Simulation summary

BEEF-vdW run on Ca2MnO3 (Immm) finished: average DOS within approximately ±0.2 eV of the Fermi level = 0.171 states/eV per atom, near-EF spin polarization = -20.00 %, largest single-site spin moment (m_max) = 3.249 μ_B
DFT-r2SCAN run on Cu2CdSiS4 (Pmn21), under uniaxial strain of -0.75% in the [010] direction finished: wavenumber of the lowest-lying optical phonon at the Brillouin zone centre (negative if imaginary) = 51.02 cm^-1, ⟨ε∞⟩ = 6.739, static refractive index n(0) averaged over directions = 2.596
optPBE-vdW run on LaGe2 (R-3m) finished: formation energy from the elements = -0.57 eV atom⁻¹
DFT-HSE06 run on RbBaSrO6Cl (R3m) finished: calculated direct band gap = 2.778 eV
DFT-r2SCAN run on Mn2As (P4/nmm) finished: volume per atom = 15.6 Å³/atom; vs experiment: volume 14.86 Å³/atom (diffraction)
DFT-PBEsol run on half-Heusler DyPdBi (remark: not the ground state) finished: magnetic moment per atom = 1.62 μ_B/atom
DFT-HSE06 run on La3AuIn2 (P4/mmm) finished: volume per atom = 29.6 Å³/atom
HSE03+SOC run on Au4ZnGe2 (P4/mmm), at the lattice parameters of Rh4ZnGe2 finished: average DOS within approximately ±0.2 eV of the Fermi level = 0.236 states/eV per atom
PET-OMat-S (machine-learned potential) run on Ba2Zn4AlGaSn2 (Amm2) finished: polycrystalline transverse sound velocity = 1.959 km/s, Debye characteristic temperature from elastic data = 223.1 K
DFT-PBEsol run on Cu2GeSTeSe (P21) finished: wavenumber of the lowest-lying optical phonon at the Brillouin zone centre (negative if imaginary) = 44.67 cm^-1
PET-OMAD-S (machine-learned potential) run on C5Si3 (Cm) finished: volume per atom = 9.2 Å³/atom
r2SCAN+D3(BJ) run on Hf3ZrAu4Al4 (Imm2) finished: average DOS within approximately ±0.4 eV of the Fermi level = 0.490 states/eV per atom, ZrAuAl–HfAuAl mixing energy (P-6m2 endmembers as reference) = -0.547 meV/atom
HISS run on Ag2CaSnSe4 (I-42m) finished: calculated bandgap energy = 2.04 eV
DFT-HSE06 run on AgTlSSe (I212121) finished: calculated direct band gap = 0.209 eV
DFT-PBEsol run on tetragonal GeP (I4mm) finished: K0 = 89 GPa
DFT-r2SCAN run on SrBiBS4 (C2/m) finished: average bond length from Sr to its 9 closest atoms = 3.253 Å
WC run on V5RuGa2 (P-4m2) finished: calculated bandgap energy = 0.00 eV
MACE-MPA-0 (machine-learned potential) run on TiCuAl (Imma) finished: K0 = 121 GPa
DFT (LDA) run on CrAl2Ga2 (Fmmm) (remark: doubtful: the cell and its end members may not have kept one structure) finished: CrGa4–CrAl4 mixing energy (Im-3m endmembers as reference) = -7.111 meV/atom
DFT (LDA) run on Au2In (Fd-3m) (remark: doubtful) finished: average DOS within approximately ±0.2 eV of the Fermi level = 0.445 states/eV per atom
vdW-DF run on Hf2ZrGa3Al6 (Fmmm), +1.6% biaxial strain in the (001) plane finished: volume per atom = 18.8 Å³/atom
PBEsol+D3(BJ) run on RbKCaH4 (I4mm), +5.4% shear strain between [001] and [100] finished: ΔE vs. the undeformed cell = 1.910 meV/atom, shearing stress = 0.602 GPa
r2SCAN+D3(BJ)-ATM run on TiPd2Zn (P4/mmm) finished: formation energy from the elements = -0.57 eV atom⁻¹
DFT-PBEsol run on Hf3MoC4 (Cmmm) finished: formation energy from the elements = -0.75 eV atom⁻¹